TiWO$_4$ [Cmmm], +2% biaxial (010) strain at constant perpendicular cell length; DFT-PBE; ⟨d$_{NN}$⟩ 2.019 Å; shortest O–neighbor distance in the first coordination shell 2.003 Å; longest O bond length in the first coordination shell 2.040 Å
zinc-blende BP; PET-OMat-S (machine-learned potential); atomic volume 11.7 Å3/atom [lab value: volume 11.68 Å³/atom (diffraction)]
hexagonal CdTe; DFT-PBE; single-crystal elastic constant C33 65.51 GPa; single-crystal elastic constant C44 9.55 GPa; Hill-averaged Poisson ratio 0.363; polycrystalline longitudinal sound velocity 3.145 km/s; isotropic aggregate V$_S$ 1.459 km/s; elastic Debye temperature θ$_D$ 147.6 K [lab value: CdTe (F-43m): Poisson's ratio 0.4; CdTe (cubic, F-43m): Debye temperature 162 K (300 K); CdTe (zincblende, F-43m): longitudinal speed of sound 3.4 km/s (300 K), transverse speed of sound 1.7 km/s (300 K)]
Ni$_3$HgCs$_4$F$_{12}$ [R$\bar{3}$m]; PBEsol+U; magnetization M 0.30 μB per atom
SnSi4C5 [P3m1], -2% uniaxial strain along [1-100]; DFT-PBE; CBM effective mass 0.37 m₀
NiAsS3, sheet, on the lattice of NiPS3; HSEsol; largest local spin magnetic moment μ$_{spin}$ 1.338 μB
AgSe [Cccm]; DFT (LDA); density 6.463 g/cm^3; ⟨d$_{NN}$⟩ 2.532 Å; b-axis lattice constant 5.798 Å; c 6.642 Å; min. NN distance for Ag 2.532 Å
CaCu5-type LaCo5 [P6/mmm], -1.2% biaxial strain in the (11-20) plane; DFT-PBEsol; density of states N(E) averaged over approximately E$_F$ ± 0.2 eV 1.591 states/eV per atom; electron spin polarization in an energy window around E$_F$ -78.36 %; largest local spin magnetic moment μ$_{spin}$ 1.453 μB; energy difference ΔE with respect to the unstrained lattice 2.326 meV per atom; average in-plane stress (σ$_{xx}$ + σ$_{yy}$)/2 (tensile > 0) -2.262 GPa [lab value: unstrained LaCo5 (P6/mmm): ordered moment 1.76 μB (for Co, 293 K, time-of-flight neutron powder diffraction)]
NbMoN2 [P-6m2]; RPBE; density of states N(E) averaged over approximately E$_F$ ± 0.2 eV 0.422 states/eV per atom
wurtzite Si$_{0.5}$Ge$_{0.5}$ [P6$_3$mc]; DFT-PBE; VRH shear modulus G 55.25 GPa; E$_{Hill}$ 131.5 GPa; single-crystal elastic constant C11 153.5 GPa; single-crystal elastic constant C12 36.27 GPa; single-crystal elastic constant C13 21.11 GPa
Pb3HfTi2O9 [Cmmm]; BLYP; computed minimum direct band gap 2.263 eV
beta-SrSi$_2$ [I4$_1$/amd]; PET-OMat-S (machine-learned potential); elastic Debye temperature θ$_D$ 370.3 K [lab value: SrSi2 (P4332): Debye temperature 380 K (polycrystal, from elastic constants, quoted from Hashimoto et al.)]
CuBr [P6$_3$/mmc]; PBE0; computed E$_g$ 2.44 eV [lab value: CuBr (zinc blende, F-43m): band gap 2.91 eV (300 K)]
AuCs$_2$SbI$_6$ [P4/mmm]; MACE-MPA-0 (machine-learned potential); lowest optical-branch frequency at the BZ center (negative for an imaginary mode) 15.74 1/cm
4H-ZnS, +1% isotropic strain within the (0001) plane; DFT-PBE; hole effective mass (harmonic mean over directions) 0.411 m₀; energy difference ΔE with respect to the unstrained lattice 1.601 meV per atom; average in-plane stress (σ$_{xx}$ + σ$_{yy}$)/2 (tensile > 0) 1.372 GPa [lab value: unstrained ZnS (phase not stated): hole mass 0.58 m_e]
S [P3$_1$21]; DFT (LDA); VRH shear modulus G 12.04 GPa; E$_{Hill}$ 30.99 GPa; single-crystal elastic constant C11 22.17 GPa; single-crystal elastic constant C12 10.02 GPa; single-crystal elastic constant C13 23.99 GPa; single-crystal elastic constant C33 136.7 GPa [lab value: S (Fddd): Young's modulus 19.5 GPa; S (orthorhombic, Fddd): shear modulus 5.3 GPa (single crystal, 298 K, isotropic average)]
CoGe [Pnma]; RPBE; E$_{form}$ -0.16 eV per atom
beta-Sn3N4 [P63/m]; HSE06@PBE; computed minimum direct band gap 1.315 eV [lab value: Sn3N4 (Fd-3m): band gap 1.6 eV (powder, soft X-ray absorption and emission spectroscopy)]
Ca2CuO2Br2, sheet; DFT-PBE; computed E$_g$ 0.00 eV
ordered Na$_{0.5}$Li$_{0.5}$Ta$_{0.5}$Nb$_{0.5}$O$_3$ [R3], -0.8% isotropic strain within the (0001) plane; DFT-PBE; CBM effective mass 1.43 m₀
α-Cr$_2$O$_3$; DFT (LDA) (remark: doubtful); hole effective mass (harmonic mean over directions) 4.126 m₀
Sn$_8$Mn$_3$Tb$_3$ [Immm]; DFT-PBE; E$_{form}$ -0.18 eV per atom
KSrZrNbO6 [P4/nmm], +2.25% biaxial strain in the (001) plane; DFT-r2SCAN; strain perpendicular to the (001) plane -0.922 %
VMoTe$_2$Se$_2$ [P3m1], +1.5% isotropic strain within the (0001) plane; DFT (LDA); density of states N(E) averaged over approximately E$_F$ ± 0.2 eV 0.417 states/eV per atom; electron spin polarization in an energy window around E$_F$ -27.26 %; largest local spin magnetic moment μ$_{spin}$ 0.589 μB; energy difference ΔE with respect to the unstrained lattice 5.255 meV per atom; average in-plane stress (σ$_{xx}$ + σ$_{yy}$)/2 (tensile > 0) 2.529 GPa